DFT results

BLYP predicts that CdZrN2 (P3m1) (on the lattice of ZnZrN2) has an electron effective mass of 0.37 m_e.

WC gives CuIn₃Sb₂Te₂ (P4̄m2) a theoretical band gap of 0.0 eV.

PET-OMat-S (machine-learned potential) predicts that HfPdBi (P6̄2m) has a volume of 21 Å³/atom.

HSE06+D3 predicts that C₃H₉ClSi (P2₁/m) (at 8 GPa) has an electron effective mass of 1.07 m_e.

LDA predicts that InGa₂AlSb₄ (I4̄) has an electron effective mass of 0.03 m_e.

HSE06 predicts that Ta3W2 (C2/m) has a volume of 17 Å³/atom.

As measured, TiRh (P4/mmm) has a volume of 14.95 Å³/atom (diffraction). HSEsol gives TiRh (Pmma) a volume of 14 Å³/atom.

MACE-MPA-0 (machine-learned potential) predicts that IrCu₄Al₅ (C2/m) has a lowest optical phonon at the zone centre (negative if imaginary) of 90.98 cm⁻¹.

MACE-MPA-0 (machine-learned potential) predicts that MnV₂B₄ (Immm) has a bulk modulus of 263 GPa.

PBEsol gives Ge₂N₂O (Cmc2₁) a hole mass (harmonic mean over directions) of 1.468 m_e.

r²SCAN+rVV10 gives Nb6MoRu (Pmmm) a density of states within about 0.2 eV of the Fermi level of 0.647 states/eV per atom.

MACE-MPA-0 (machine-learned potential) predicts that Li₂CP₂ (I4/mmm) (remark: doubtful: it relaxed to a cell whose proportions differ from the given one's by over 8%) has an elastic constant C44 of 3.84 GPa, a Poisson's ratio (Hill average) of 0.437, a longitudinal speed of sound in a polycrystal of 4.427 km/s, a transverse speed of sound in a polycrystal of 1.482 km/s and an elastic Debye temperature of 175.7 K.